Simulation summary

Calculations on SnTi3CGe3 in Cm with DFT (r2SCAN) yield a ρ_calc of 6.133 g/cm³, an average nearest-neighbor distance of 2.272 Å, a cell parameter a of 5.546 Å, a b-axis length of 10.61 Å, a lattice constant c of 5.230 Å and an angle between the a and c axes of the conventional cell of 119.9 degrees. With WC, we obtain for LaPd2As2 in I4/mmm, No. 139 a density of states within about 0.2 eV of the Fermi energy of 0.343 states/eV per atom. With DFT (r2SCAN), we obtain for ruthenium aluminide in P4/mmm, No. 123 (cell parameters taken from RuNi) a lowest ω_opt(Γ) (< 0 if imaginary) of 278.6 cm⁻¹. Calculations on potassium tetrafluoropalladate(II) in I4/mmm, No. 139 ((001) in-plane biaxial strain of -3%) with PET-OMat-S (machine-learned potential) yield a strain-induced change in total energy of 8.733 meV/atom and an avg. in-plane stress (+ = tension) of -2.804 GPa. Calculations on 2H-CuAlO2 in P63/mmc (+1% biaxial strain in the (0001) plane) with DFT (PBEsol) yield a cell parameter a of 2.878 Å, a lattice constant c of 11.25 Å, a ρ_calc of 5.044 g/cm³, an average nearest-neighbor distance of 1.869 Å, a shortest center-to-vertex distance in the Cu coordination polyhedron of 1.853 Å and a maximum first-shell Cu–neighbour separation r_max of 1.853 Å. In the lab, unstrained CuAlO2 (P63/mmc) shows a = 2.863, c = 11.314 Å. In the lab, unstrained CuAlO2 (rhombohedral, R-3m) shows a density of 5.104 g/cm³ (X-ray). Calculations on ordered Sc0.5Al0.5N in Pmmn, No. 59 with DFT (PBE) yield a lowest ω_opt(Γ) (< 0 if imaginary) of 112.6 cm⁻¹. Calculations on ordered Mg0.75Zn0.25Se in Cmmm, No. 65 with PBE+D3 yield a formation energy of -1.08 eV per atom. With PET-OMat-S (machine-learned potential), we obtain for Cu2FeSSe2 in P3m1, No. 156 (-1% strain applied along the [11-20] axis) a strain-induced change in total energy of -0.723 meV/atom and an applied uniaxial stress (σ > 0 for tension) of -0.406 GPa.